Formula & Space group & experiment & Method & Remark & Formation energy [eV per atom] \\
\hline
ScInZr2O4 & Cmmm & - & PBEsol & - & -2.31 \\
Cs2CdCl2Br2 & I4/mmm & - & WC & - & -1.77 \\
Ag2AuIn & P4/mmm & - & optPBE-vdW & - & -0.08 \\
CaCd2Al2Se6 & P1 & - & PBEsol & - & -0.86 \\
ZrZnSn2 & P4/mmm & - & r2SCAN & - & -0.15 \\
Zn3Al3Sb2AsSe3 & Cm & - & r2SCAN & - & -0.60 \\
W4Si3C & Fmm2 & - & LDA & doubtful: it includes the strain energy of another functional's geometry & 0.10 \\
CuAu & P6/mmm & CuAu (P4/mmm): formation enthalpy -0.0932 eV per atom (at 320 K, by liquid tin solution calorimetry) & r2SCAN+D3(BJ)-ATM & - & 0.12 \\
WN & Cm & WN (phase not stated): formation enthalpy -24 kJ/mol & RPA@r2SCAN & - & -0.35 \\
Ca4N2HCl & R-3m & - & optB86b-vdW & doubtful: it includes the strain energy of another functional's geometry & -1.39 \\
Ta2GaC & R3m & - & r2SCAN+SOC & - & -0.61 \\
NaKHgTe & F-43m & - & PET-OMat-S (machine-learned potential) & - & -0.70 \\